Calculated properties

With MACE-MPA-0 (machine-learned potential), we obtain for tetragonal Eu2O6TiZr (P4/mmm) (remark: without LO-TO splitting) a highest optical phonon frequency at Γ of 710 cm-1.
Calculations on beta-K2SO4-type barium orthosilicate (-0.75% biaxial strain in the (010) plane) with rigid-ion Morse (force field) yield a strain energy E_s of 0.829 meV/atom and an average in-plane stress (σ_xx + σ_yy)/2 (tensile > 0) of -1.081 GPa.
With LDA, we obtain for scacchite (manganese(II) chloride) (remark: not the ground state) an effective mass of electrons of 1.38 m0.
With PW91, we obtain for rhombohedral MgNiO2 (R-3m) (-1.2% biaxial strain in the (0001) plane) a magnetic moment of 0.0 μB per atom.
Calculations on tetragonal iron telluride with HSE06 yield a magnetic moment of 1.5 μB per atom.
Calculations on cubic Ca2O6SnZr (Fm-3m) with MACE-MPA-0 (machine-learned potential) yield an E_form of -2.8 eV per atom.
Calculations on alpha-sodium hydroxide (at 3 GPa) with PBE yield a lattice parameter a of 3.375 Å, a unit cell dimension b of 10.66 Å, a unit-cell edge length c of 3.356 Å, a density ρ of 2.199 g/cm3, an average nearest-neighbour interatomic distance of 1.413 Å and a shortest bond length from O to its first coordination sphere of 0.973 Å. Experiment gives NaOH (Cmcm) at ambient pressure a density of 2.03 g/cm³. Experiment gives NaOH (alpha, orthorhombic, Cmcm) a = 3.404 Å (300 K, Cmcm setting, synchrotron powder X-ray diffraction, on the paper's own axes).
Calculations on rhombohedral tungsten disulfide (at 0.5 GPa) with LDA yield a calculated VBM–CBM gap of 0.9 eV. As measured, WS2 (3R, R3m) at ambient pressure has an optical gap of 2.07 eV.
With PBE+D3(BJ), we obtain for hexagonal AlB7P8 (P-6m2) a density ρ of 2.254 g/cm3, an average nearest-neighbour interatomic distance of 1.882 Å, a lattice parameter a of 6.590 Å, a unit-cell edge length c of 6.863 Å and a mean radius of the first coordination shell around the phosphorus site of 1.876 Å.
Calculations on rhombohedral C2N3Nb3Zr2 (R3m) (at 6 GPa) with vdW-DF2 yield a mean atomic volume of 12 A^3/atom.
With GFN1-xTB (tight binding), we obtain for Ge2Si3 (C2/m) (-2.4% biaxial strain in the (001) plane) a strain energy E_s of 11.06 meV/atom and an average in-plane stress (σ_xx + σ_yy)/2 (tensile > 0) of -3.272 GPa.
Calculations on K8GaNbO8 (C2/m) with r2SCAN (remark: doubtful: it includes the strain energy of another functional's geometry) yield an E_form of -1.6 eV per atom.
Calculations on baddeleyite-type hafnium oxide (+1% biaxial strain in the (001) plane) with PBE yield a directional harmonic mean hole mass ⟨1/m_h*⟩⁻¹ of 2.323 m0 and an average in-plane stress (σ_xx + σ_yy)/2 (tensile > 0) of 3.951 GPa.
Calculations on trigonal Al5Ta (P-3m1) with LDA yield a DOS near E_F (about ±0.4 eV) of 0.455 states/eV per atom.
With WC, we obtain for trigonal Eu3STe2 (P-3m1) (remark: doubtful) a DOS near E_F (about ±0.2 eV) of 0.627 states/eV per atom and a DOS spin polarization near E_F of 85.89 %.
Calculations on monoclinic AlC2SiZr4 (Pm) (at 20 GPa) with PBE yield a mean atomic volume of 15 A^3/atom.
With PBEsol, we obtain for trigonal C4Si3Sn (P3m1) (+3% biaxial strain in the (0001) plane) a mean atomic volume of 12 A^3/atom.
With r2SCAN, we obtain for a 2D sheet of GeSb2Se4 (remark: doubtful) a conduction band minimum below the vacuum level of 5.5 eV.
With SevenNet-0 (machine-learned potential), we obtain for trigonal Al2AsP (P3m1) a bulk elastic modulus of 80 GPa.
Calculations on Mg3Cd3S5Se (P3m1) (on the lattice of Mg3Zn3S5Se) with HSE06@PBE yield a calculated minimum direct band gap of 2.324 eV.
With PBE, we obtain for In2AlBN4 (P3m1) (at 8 GPa) a calculated minimum direct band gap of 0.763 eV.
With LDA, we obtain for orthorhombic I3InTl2 (Cmmm) (at 3 GPa) (remark: doubtful: the gap is so narrow that the bands may be crossed or inverted) a calculated minimum direct band gap of 0.676 eV.
Calculations on orthorhombic BeSeTeZn (Pmm2) (+2.4% biaxial strain in the (100) plane) with PBE+D3(BJ) yield a lattice parameter a of 3.913 Å, a unit cell dimension b of 4.053 Å, a unit-cell edge length c of 5.857 Å, a density ρ of 5.022 g/cm3, an average nearest-neighbour interatomic distance of 2.467 Å and a shortest bond length from Se to its first coordination sphere of 2.419 Å.
Calculations on ScGa2AlO6 (R3) (-2.4% uniaxial strain along [0001]) with PBEsol yield a calculated VBM–CBM gap of 4.1 eV.
Calculations on orthorhombic AlMo3NbTa (Cmm2) with PET-OMat-S (machine-learned potential) yield a mean atomic volume of 16 A^3/atom.
With r2SCAN, we obtain for a 2D sheet of TiBr3 (titanium tribromide) (+1.5% uniaxial strain along a shortest lattice vector, other dimensions held) a magnetic moment of 0.2 μB per atom.
Calculations on NaNdZr2O6 (Fm-3m) with MACE-MPA-0 (machine-learned potential) yield a bulk elastic modulus of 168 GPa.
Calculations on titanium dioxide-II (+1.6% uniaxial strain along [001], other dimensions held) with r2SCAN yield a calculated minimum direct band gap of 2.922 eV. Experimentally, unstrained TiO2 (anatase, I41/amd) has a smallest direct gap of 3.5 eV.
Calculations on Ru4Ir (Cm) (+3% uniaxial strain along [010]) with PBEsol yield a DOS near E_F (about ±0.2 eV) of 0.790 states/eV per atom, a strain energy E_s of 18.61 meV/atom and a uniaxial stress (tension positive) of 14.36 GPa.
Calculations on tetragonal BaCaO6Ru2 (I-42m) with PBEsol (remark: doubtful: it includes the strain energy of another functional's geometry) yield an E_form of -2.0 eV per atom.
With PBEsol, we obtain for orthorhombic BaSrTi2O6 (BST50) (Amm2) a mean atomic volume of 12 A^3/atom.
With PBE, we obtain for NaWO3 (Pm-3m) a mean atomic volume of 12 A^3/atom. In the lab, NaWO3 (Pm-3m) shows a volume of 11.50 Å³/atom (diffraction).